DFT results

Task: estimate the r2SCAN+rVV10 result for RbAl3Sn2As6 (I-4m2).
Answer: net magnetic moment μ 0.0 μB per atom

Task: estimate the r2SCAN+U result for hollandite TiO2 (I4/m).
Answer: net magnetic moment μ 0.0 μB per atom

Q: What does r2SCAN give for the (111) surface of Ac2Hf2O7 (Fd-3m) (remark: may be polar)?
A: The specific surface energy is 1.5 J m⁻².

Task: estimate the r2SCAN+rVV10 result for Y4PoTe5 (Cm).
Answer: bulk modulus B0 36 GPa

Experimentally, YCo2 (Fd-3m) has a band gap of 0 eV (a metal, no gap).
Task: estimate the r2SCAN result for cubic Laves phase YCo2 (Fd-3m).
Answer: theoretical E_gap 0.0 eV

Task: estimate the r2SCAN+U result for MoV2TiO10 (P4).
Answer: D_calc 3.76 g cm⁻³ and ΔE vs. competing phases 42 meV atom⁻¹

Task: estimate the G0W0@r2SCAN, with spin-orbit coupling where it matters, at 300 K result for AlInO3 (Pnma) (start: r²SCAN, carriers: electrons).
Answer: DOS mass of electrons mde from G0W0 quasiparticle bands 0.30 m_0

Task: estimate the HSE06 result for GaCaB3O7 (Cmme).
Answer: theoretical E_gap 6.8 eV